RuNiGeSi (Pmn21); SevenNet-l3i5 (machine-learned potential); lowest optical phonon at the zone centre (negative if imaginary) 112.5 cm⁻¹
cadmium(II) oxide (CdO) (Fm-3m); GGA-PBE; volume 13.5 Å³/atom; vs measured: volume 12.94 Å³/atom (diffraction)
RbBaI3 (Pnma); HSE06@PBE; calculated band gap 4.57 eV
PtNiGe2(010) slab (Pmn21), 11.2-Å-thick slab; r²SCAN; work function 4.80 eV